HfTiVTa2C5 (Pm), +2.4% biaxial strain in the (001) plane
functional: LDA
near-Fermi-level density of states (DOS, window half-width ≈ 0.4 eV): 0.344 states/eV per atom

Pt4CoAl5 (P4/mmm)
functional: PBEsol+SOC
calculated E_gap: 0.00 eV

Ti2WCN2 (I4mm), at 8 GPa
functional: HSE
mean atomic volume: 9.5 Å^3/atom

Sr3SnS4 (Pm-3m)
functional: GGA-PBEsol
mean atomic volume: 26.0 Å^3/atom

C8H9BrN2O3 (P-1)
functional: HSE03+SOC
calculated E_gap: 4.13 eV

Ir2BC (P-6m2)
functional: HSE
remark: doubtful: the average over energy may be far from the value at the Fermi level itself, and can even change the other way
near-Fermi-level density of states (DOS, window half-width ≈ 0.4 eV): 0.303 states/eV per atom

V5Ru (P4/mmm)
functional: SCAN
near-Fermi-level density of states (DOS, window half-width ≈ 0.2 eV): 0.905 states/eV per atom

CaTi2O4-type MgAl2O4, +1.2% biaxial strain in the (001) plane
functional: rigid-ion Morse (force field)
mean atomic volume: 8.6 Å^3/atom
expt.: unstrained MgAl2O4 (Fd-3m): volume 9.42 Å³/atom (diffraction)

ZnSiPBi (Cc)
functional: r²SCAN
calculated E_gap: 0.77 eV

Mn5Al6 (Immm)
functional: PBEsol+SOC
magnetic moment: 1.11 μ_B/atom

Ta8Ru3Zn (P4/mmm)
functional: optB86b-vdW
near-Fermi-level density of states (DOS, window half-width ≈ 0.4 eV): 0.746 states/eV per atom

SrIn (Pm-3m)
functional: r²SCAN
formation energy per atom: -0.53 eV/atom